First-principles data

According to r2SCAN meta-GGA, orthorhombic CsRbPb2Cl6 [Pmn21] has a hole effective mass (harmonic mean over directions) of 1.782 m0, a Hill shear modulus of 8.49 GPa, a Young's modulus E in the Hill approximation of 22.01 GPa, a ν_VRH of 0.297 and a longitudinal wave velocity of the polycrystalline aggregate of 2.610 km/s.
At the HSE06 hybrid DFT level, MoP2 [C2/m] (+3% biaxial strain in the (001) plane) shows a DOS near EF (about ±0.2 eV) of 0.178 states/eV per atom, a total energy per atom referenced to zero strain of 30.13 meV/atom and a half-trace of the in-plane stress tensor (compression negative) of 10.64 GPa.
At the r2SCAN meta-GGA level, tetragonal LaFeNiSi2 [I-4m2] shows an enthalpy of formation of -0.58 eV per atom.
At the MN15-L level, trigonal Cs2NaTa3O9 [P-3m1] (remark: doubtful) shows a hole effective mass (harmonic mean over directions) of 0.916 m0.
According to r²SCAN+SOC, tetragonal TiAuSi2 [P4/mmm] (on the lattice of TiAuAl2) has a DOS near EF (about ±0.2 eV) of 0.523 states/eV per atom and a mean Fermi velocity ⟨vF⟩ of 4.657 10⁵ m/s.
According to r²SCAN+SOC, LaCu2Zn3 [P6/mmm] has a DOS near EF (about ±0.2 eV) of 0.482 states/eV per atom.
According to r²SCANh, cubic RbTaF6 (rubidium hexafluorotantalate) [Fm-3m] (+2% uniaxial strain along [111]) has a calculated bandgap of 8.29 eV.
According to MACE-MPA-0 (machine-learned potential), tetragonal Ta2VC2Si [I4mm] has a stiffness matrix element C44 of 59.74 GPa, a ν_VRH of 0.324, a longitudinal wave velocity of the polycrystalline aggregate of 5.772 km/s, a transverse acoustic velocity vT in polycrystalline form of 2.948 km/s and a Debye temperature from elastic constants of 418.1 K.
According to BLYP, monoclinic Ag2CdGeSeSTe2 [Cm] has a DOS near EF (about ±0.2 eV) of 0.076 states/eV per atom.
According to r2SCAN meta-GGA, trigonal Ga3AlNAs3 [P3m1] has a DOS near EF (about ±0.2 eV) of 0.058 states/eV per atom.
At the r2SCAN meta-GGA level, monoclinic Cu2CdGeSSe3 [Cm] shows a lowest zone-center optical phonon frequency (negative if imaginary) of 50.13 cm-1.
According to DFT (PBEsol), Ba4SiGeO8 [Pmn21] has a calculated smallest valence-to-conduction band gap at the same k-point of 4.441 eV.
According to DFT-LDA, trigonal BaLaZn2Si2 [P-3m1] (remark: doubtful: it includes the strain energy of another functional's geometry) has an enthalpy of formation of -0.52 eV per atom.
According to SevenNet-0 (machine-learned potential), tetragonal Y2ZrInN [P4/mmm] has a Hill shear modulus of 37.36 GPa, a Young's modulus E in the Hill approximation of 98.64 GPa, a stiffness matrix element C11 of 156.3 GPa, a stiffness matrix element C12 of 39.52 GPa, a stiffness matrix element C13 of 59.85 GPa and a stiffness matrix element C33 of 205.5 GPa.
At the HSE06 hybrid DFT level, triclinic SrGaB2S5O [P1] shows a mean atomic volume of 19.2 A^3/atom.
According to DD-PBE0, M'-YTaO4 [P2/c] (-1.5% biaxial strain in the (010) plane) has a calculated smallest valence-to-conduction band gap at the same k-point of 6.686 eV. As measured, unstrained YTaO4 (C2/c) has an optical gap of 5.0 eV (single crystal, absorption edge from Tauc plots of polarized transmittance).
At the HISS level, NaInGa2S4 [I4/m] shows a compression modulus of 34 GPa.
According to HISS+SOC, orthorhombic Hf2Ti2N4SO [Amm2] (remark: doubtful: the cell and its end members may not have kept one structure) has an E_mix (ref. HfTiN2O and HfTiN2S, both I4mm) of 73.99 meV/atom.
According to DFT (PBEsol), tetragonal BaPt2Au4 [I4/mmm] has a lowest zone-center optical phonon frequency (negative if imaginary) of 45.75 cm-1, a phonon-limited basal-plane resistivity at 300 K of 16.42 μΩ cm, a c-axis electron-phonon resistivity at 300 K of 45.69 μΩ cm, an electron-phonon interaction constant lambda of 0.273 and a conduction-electron mean free path at 300 K of 10.51 nm.
At the HSE06 hybrid DFT level, AgIrS2 [P-3m1] shows an enthalpy of formation of -0.34 eV per atom.
At the DFT (PBEsol) level, tetragonal VNi2Ga [P4/mmm] shows a DOS near EF (about ±0.2 eV) of 0.948 states/eV per atom, a mean Fermi velocity ⟨vF⟩ of 3.138 10⁵ m/s, a Hill shear modulus of 77.32 GPa, a Young's modulus E in the Hill approximation of 205.5 GPa, a stiffness matrix element C11 of 287.1 GPa and a stiffness matrix element C12 of 130.2 GPa.
At the HSE06 hybrid DFT level, tetragonal LiAlSe2 (lithium aluminum selenide) [P-4m2] shows a CBM effective mass of 0.23 m0.
At the HSE06 hybrid DFT level, Cd7Sn [Fm-3m] (remark: without LO-TO splitting) shows a maximum zone-center phonon frequency (no LO-TO splitting) of 125 cm-1.
According to optB88-vdW, orthorhombic Y2Ir2In [Immm] (+3% biaxial strain in the (100) plane, other dimensions held) has a DOS near EF (about ±0.2 eV) of 0.744 states/eV per atom.